First-principles data

At the HSE06 level, PtAg₂Au₂ (Cm, #8) (cell parameters taken from PtCd₂Ag₂) shows a density of states N(E) averaged over approximately E_F ± 0.2 eV of 0.252 states/eV per atom. Experiment gives C3H5NS2 (P-1) a volume of 11.34 Å³/atom (120 K, diffraction). According to MACE-MPA-0+D3(BJ) (machine-learned potential), C3H5NS2 (P-1) has a cell volume per atom of 11.5 Å³ per atom. According to PBE, V₈MnAu₂Al (Pmmm, #47) has a ΔH_f of -0.08 eV per atom. At the r²SCAN level, Mn₄GaSn (Cmmm, #65) shows a D_calc of 8.962 g/cm³, a mean nearest-neighbour (NN) spacing of 2.449 Å, a lattice constant a of 3.879 Å, a length of lattice vector c of 3.875 Å and a mean Sn-site bond distance (CN = 14) of 2.774 Å. At the r²SCAN level, Rh8Co (I4/mmm) (at 8 GPa) shows a net spin moment of 0.26 μB per atom. At the SevenNet-l3i5 (machine-learned potential) level, CoNi3GeSi3 (R3) (+3% biaxial strain in the (0001) plane) shows a ΔE vs. the undeformed cell of 12.13 meV atom⁻¹ and a mean in-plane stress σ_∥ (positive = tensile) of 5.374 GPa. According to optB88-vdW, NbIrCo₂ (Amm2, #38) (+2% axial strain along [010] at fixed cross-section) has a density of states N(E) averaged over approximately E_F ± 0.2 eV of 0.859 states/eV per atom. According to HSE06, Nb₂SSeTe₂ (P3m1, #156) ((0001)-plane biaxial strain: +1%) has a calculated energy gap of 0.00 eV.